Compound & Symmetry & Method & Volume per atom [Å³/atom] & lab value \\
\hline
Sr$_{4}$PtN & C2/c & r²SCAN & 30.2 & - \\
Rh$_{8}$SnSb$_{2}$ & Immm & r²SCAN & 16.1 & - \\
K$_{3}$InPa$_{2}$Te$_{6}$ & C2/m & r2SCAN+rVV10 & 37.2 & - \\
C$_{10}$H$_{6}$CoN$_{6}$NaO$_{8}$ & P$\bar{1}$ & r2SCAN+rVV10 & 10.3 & volume 10.81 Å³/atom (293 K, diffraction) \\